Computed values

With DFT-r2SCAN, we obtain for Ba₄Mo₃TcO₁₂ in Im3̄m, cubic a highest magnetic moment on any atom of 1.29 μ_B, a magnetization of 0.00 T, a magnitude of the spin polarization at the Fermi level of 0.00 % and an energy by which FM order is favored over the best competing order of -90 meV per magnetic atom.
Calculations on tongbaite (Cr₃C₂) with DFT-r2SCAN yield a rigidity modulus of 166 GPa and an E-modulus of 402 GPa. In the lab, it shows a shear modulus of 182 GPa (polycrystal, ultrasonic interferometry) and a Young's modulus of 370 GPa (orthorhombic).
With DFT-r2SCAN, we obtain for Rb₂CuVO₄ in C2/c, monoclinic a D_calc of 3.58 g/cm^3, an E_compound − E_competing phases of 37 meV atom⁻¹ and a cohesive energy Ec of 4.74 eV atom⁻¹.
With DFT-r2SCAN, we obtain for cubic perovskite BaOsO₃ a D_calc of 9.55 g/cm^3, an E_compound − E_competing phases of 96 meV atom⁻¹, a cohesive energy Ec of 5.64 eV atom⁻¹ and a DOS at EF of 0.20 per eV per atom.